Simulation summary

monoclinic Bi3K3O18Ti4V2 (space group #3) / DFT-HSE06 / calculated band gap: 3.5 eV
orthorhombic CdGe2Se (space group #31) / DFT-HSE06 / calculated band gap: 0.7 eV
GaTaMoO6 (space group P42nm) / DFT-r2SCAN / calculated band gap: 0.5 eV
tetragonal europium tantalum oxide Eu3Ta2O8 (space group #88) / DFT-HSE06 / calculated band gap: 1.8 eV
tetragonal Ga2GeN4Zn (space group #82) / DD-r2SCANH with spin-orbit coupling / calculated band gap: 3.3 eV; vs measured: Ga2GeN4Zn (alloy, P63mc): band gap = 3.02 eV
orthorhombic Fe2GaLiO8Rh2 (space group #19) / r2SCAN+U / calculated band gap: 1.2 eV
orthorhombic barium strontium oxide Ba2SrO3 (space group #71) / DFT-r2SCAN / calculated band gap: 2.6 eV
tetragonal manganese chromium nitride MnCrN2 (space group #123) / DFT-r2SCAN / calculated band gap: 0.0 eV
Zn5O8H8Br6 (space group P-1) / evGW0 / calculated band gap: 3.5 eV
ZnInGaSnO6 (space group R3) / DFT-HSE06 / calculated band gap: 3.3 eV
monoclinic GeInPSi (space group #9) / DD-RSH-CAM with spin-orbit coupling / calculated band gap: 1.2 eV
tetragonal AlBa3FO4 (space group #140) / G0W0 with spin-orbit coupling / calculated band gap: 6.3 eV
cubic Sr2Pb intermetallic (space group #225) / G0W0 with spin-orbit coupling / calculated band gap: 0.7 eV
PbSnS2 (space group P21/c) / DFT-HSE06 / calculated band gap: 1.5 eV; vs measured: PbSnS2 (Pnma): optical gap = 1.05 eV
tetragonal magnesium tungsten carbide MgWC2 (space group #122) / DFT-HSE06 / calculated band gap: 0.5 eV
anatase HfO2 (space group #141) / DD-r2SCANH with spin-orbit coupling / calculated band gap: 7.3 eV; vs measured: HfO2 (phase not stated): band gap = 5.78 eV
orthorhombic C2MgN2Si3 (space group #31) / DD-RSH-CAM / calculated band gap: 4.2 eV
SrAl12O19 (space group P63mc) / DFT-HSE06 / calculated band gap: 6.5 eV; vs measured: SrAl12O19 (magnetoplumbite, P63/mmc): band gap = 7.6 eV (approximate)
GeTe4 (space group I-42d) / r2SCAN+rVV10 / calculated band gap: 0.6 eV
orthorhombic vanadium molybdenum nitride V3MoN4 (space group #42) / DFT-r2SCAN / calculated band gap: 0.0 eV
Ba2AgScO4 (space group P4/mmm) / DFT-HSE06 / calculated band gap: 3.1 eV
cubic radium zirconium oxide RaZrO3 (space group #221) / G0W0 with spin-orbit coupling / calculated band gap: 5.1 eV
monoclinic Br4CdMnPb2S2 (space group #12) / r2SCAN+U+rVV10 / calculated band gap: 2.8 eV
SrLaSn2SiP3S12 (space group P1) / DFT-HSE06 / calculated band gap: 3.0 eV